Y2B3C2 (Cmmm): theory against experiment

### Volume
| source | value | notes |
|---|---|---|
| experiment | 12.16 Å³/atom | diffraction |
| optB86b-vdW | 12 Å³/atom | calculated |
| r2SCAN | 12.1 Å³/atom | calculated |
| PBE | 12.11 Å³/atom | calculated |
| r2SCAN+rVV10 | 12.03 Å³/atom | calculated |
| LDA | 11.54 Å³/atom | calculated |